| crystal | space group | system | functional | remark | result | lab value |
|---|---|---|---|---|---|---|
| ScInGa₂O₆ | R3 | (0001) biaxial strain, ε = -0.75% | DFT-PBEsol | doubtful | harmonic average of the effective mass of holes over crystal directions 2.750 m_0 | - |
| CuSn₃O₄ | P4mm | pressurized to 3 GPa | PBE+U | - | net magnetization 0.12 Bohr magnetons per atom | - |
| TiNb2N3 | I4/mmm | on the lattice of HfNb2N3 | DFT-PBEsol | - | calculated E_gap 0.00 eV | - |
| Ga₂NP | P3m1 | (0001) biaxial strain, ε = -1.5% | DFT-PBEsol | - | calculated E_gap 0.00 eV | - |
| Li₂MnMo₃O₈ | P6₃mc | - | DFT-PBEsol | doubtful: it includes the strain energy of another functional's geometry | enthalpy of formation -2.16 eV/atom | - |
| hexagonal diamond elemental silicon | P6₃/mmc | - | DFT-PBEsol | - | wavenumber of the lowest-lying optical phonon at the Brillouin zone centre (negative if imaginary) 94.59 1/cm | - |
| ordered K₀.₅Na₀.₅I | R3̄m | (0001) biaxial strain, ε = +1.5% | DFT (r2SCAN) | - | strain energy per atom 1.061 meV atom⁻¹; ⟨σ_∥⟩ (tension positive) 0.284 GPa | - |
| wurtzite cadmium monosulfide | P6₃mc | - | HSEsol | - | calculated E_gap 2.01 eV | band gap 2.42 eV |
| Y2GeSiO7 | Cm | - | SevenNet-0+D3(BJ) (machine-learned potential) | - | volume 13.8 Å^3/atom | - |
| Sc₃YIn₂B₃N₉ | P31m | - | DFT-PBEsol | - | conduction-band effective mass 1.19 m_0 | - |
| SbSeS | C2/m | - | PET-OMat-S+D3(BJ) (machine-learned potential) | - | K_0 36 GPa | - |
| LiNbO3-type magnesium metastannate | - | uniaxial ε_[0001] = -3%, ε_⊥ = 0 | DFT-PBEsol | - | wavenumber of the lowest-lying optical phonon at the Brillouin zone centre (negative if imaginary) 194.0 1/cm | - |
| ZrGe₂SiO₈ | Pmmm | - | rigid-ion Morse (force field) | - | volume 10.0 Å^3/atom | - |
| PbSi₄C₇ | P6̄ | - | PBE+D3(BJ) | - | ρ 4.152 g/cm^3; average nearest-neighbour interatomic distance 1.697 angstrom; a 5.336 angstrom; lattice parameter c 6.547 angstrom; mean Pb-site bond distance (CN = 3) 2.181 angstrom | - |
| ZrRe2O8 | P-3m1 | - | DFT (r2SCAN) | doubtful: it includes the strain energy of another functional's geometry | enthalpy of formation -2.04 eV/atom | - |
| ordered Si₀.₅Ge₀.₅ | Amm2 | - | DFT-PBE | - | volume 22.1 Å^3/atom | - |
| NbSeI2 | - | sheet | hybrid DFT (HSE06) | - | calculated minimum direct band gap 1.420 eV | - |
| gallium(III) antimonide | - | - | PET-OMAD-S (machine-learned potential) | without LO-TO splitting | highest Γ-point phonon frequency 214 1/cm | highest zone-centre phonon 226 cm⁻¹ (by Raman scattering, on a bulk sample) |
| potassium metatantalate | Amm2 | - | DFT (r2SCAN) | - | enthalpy of formation -2.93 eV/atom | KTaO3 (perovskite, Pm-3m): formation enthalpy -2.919 eV/atom (powder, calorimetry) |
| SbBN2 | C2/m | +2.4% biaxial strain in the (100) plane | rVV10 | - | a 15.77 angstrom; b-axis lattice constant 2.923 angstrom; lattice parameter c 5.118 angstrom; ρ 4.591 g/cm^3; average nearest-neighbour interatomic distance 1.642 angstrom; shortest Sb–neighbor distance in the first coordination shell 2.051 angstrom | - |
| MgCdSSe | P3m1 | - | DFT-PBE | - | calculated E_gap 1.38 eV | - |
| GaTa | Cmmm | uniaxial ε_[010] = +3%, ε_⊥ = 0 | DFT-PBE | - | electronic DOS in a window of about ±0.2 eV centered on the Fermi energy 0.463 states/eV per atom; average Fermi velocity 5.097 10⁵ m/s; strain energy per atom 10.35 meV atom⁻¹; uniaxial tensile stress (negative in compression) 6.720 GPa | - |
| Ru₂NS | Pmm2 | - | DFT-PBEsol | doubtful: it includes the strain energy of another functional's geometry | enthalpy of formation 0.29 eV/atom | - |
| GaAlAsSb | P3m1 | - | DFT (LDA) | - | harmonic average of the effective mass of holes over crystal directions 0.138 m_0; modulus of rigidity (Hill average) 37.31 GPa; aggregate Young's modulus Y (VRH) 93.71 GPa; C11 120.2 GPa; C12 42.07 GPa | - |
| zinc-blende aluminum monophosphide | - | [110]–[001] shear strain: +1.5% | PBE+D3 | doubtful: it includes the strain energy of another functional's geometry | strain energy per atom 0.913 meV atom⁻¹ | - |
| ordered Hf₀.₅Zr₀.₅O₂ | P4̄m2 | (100) plane strained biaxially by +3%, remaining dimensions unchanged | DFT (r2SCAN) | without LO-TO splitting | highest Γ-point phonon frequency 625 1/cm | - |
| ZrO2 | P42/nmc | -3.6% biaxial strain in the (110) plane, other dimensions held | mBJ | - | conduction-band effective mass 0.95 m_0 | - |
| Cd₂Mg₂S₃Se | Cm | - | DFT-PBEsol | - | conduction-band effective mass 0.17 m_0 | - |
| SnGeSi₄N₈ | Pm | (001) biaxial strain, ε = +1% | GFN1-xTB (tight binding) | - | volume 12.0 Å^3/atom | - |
| TiW | P4/mmm | - | AM05 | - | electronic DOS in a window of about ±0.2 eV centered on the Fermi energy 1.263 states/eV per atom; average Fermi velocity 3.702 10⁵ m/s; largest local spin magnetic moment μ_spin 0.000 Bohr magnetons | - |
| ZrTi2N3 | Immm | -3% biaxial strain in the (001) plane, other dimensions held | DFT-PBE | - | calculated E_gap 0.00 eV | - |
| Ba₂TaSnO₆ | P4/mmm | - | MACE-MPA-0 (machine-learned potential) | - | volume 15.0 Å^3/atom | - |